At the r2SCAN level, D03 Fe3Ga (on the lattice of Fe3Si) shows a magnetization M of 1.76 μB/atom.
At the MS2 level, rhombohedral In6GaAs7 (R3m) shows a theoretical energy gap of 0.00 eV.
According to PET-OMat-S (machine-learned potential), orthorhombic Fe2CoNiB2 (Pma2) has a wavenumber of the lowest-lying optical phonon at the Brillouin zone centre (negative if imaginary) of 54.74 cm-1.
According to PBEsol, C40 MoSi2 has a V/N of 13.2 Å3/atom. In the lab, MoSi2 (I4/mmm) shows a volume of 13.42 Å³/atom (diffraction).
At the GFN1-xTB (tight binding) level, trigonal Al2PAs (P3m1) (at 0.5 GPa) shows a V/N of 21.3 Å3/atom.
At the PBE level, trigonal NaTi2O3 (P-3m1) (-1.2% uniaxial strain along [11-20]) shows a ⟨ε_⊥⟩ of 0.341 %.
At the PBE level, rhombohedral AuGaC2O6 (R-3) shows an electron band mass of 0.68 m_e.
At the r2SCAN level, orthorhombic RuFe5Pt2 (Cmmm) (+2.25% shear strain between [100] and [010]) shows an electronic density of states near the Fermi level (within about 0.2 eV) of 0.935 states/eV per atom, a spin polarisation of the electronic states near the Fermi level of -46.73 % and a max. atomic spin moment m_s of 3.099 μB.
At the PBEsol level, orthorhombic Sr2BiTaO6 (Amm2) shows a theoretical energy gap of 3.40 eV.
At the PBE level, vacancy-ordered double perovskite Cs2PtI6 shows a V/N of 45.4 Å3/atom. Measurements on Cs2PtI6 (Fm-3m) find a volume of 38.59 Å³/atom (diffraction).
At the PBE level, wurtzite GaP (+1% biaxial strain in the (0001) plane) shows a total energy per atom referenced to zero strain of 2.169 meV/atom and a mean biaxial stress (tension positive) of 1.794 GPa.
According to PET-OMat-S (machine-learned potential), orthorhombic FePtNi2 (Pmmm) (+2.4% biaxial strain in the (001) plane) has a total energy per atom referenced to zero strain of 13.72 meV/atom and a mean biaxial stress (tension positive) of 7.222 GPa.
According to PET-OMat-S (machine-learned potential), cubic TiMoHf2 (Fm-3m) has a bulk elastic modulus of 117 GPa.
According to PET-OMAD-S (machine-learned potential), hexagonal TiMoN2 (P-6m2) has an E_f of -1.13 eV atom⁻¹.
At the RPBE level, a freestanding sheet of CdMgCl4 (+1.6% biaxial strain in its plane) shows an ionization energy of 8.08 eV.
At the PET-OMat-S (machine-learned potential) level, HfZrTi2Si4 (Pm) (+1% biaxial strain in the (001) plane, other dimensions held) shows a total energy per atom referenced to zero strain of 3.454 meV/atom and a mean biaxial stress (tension positive) of 3.317 GPa.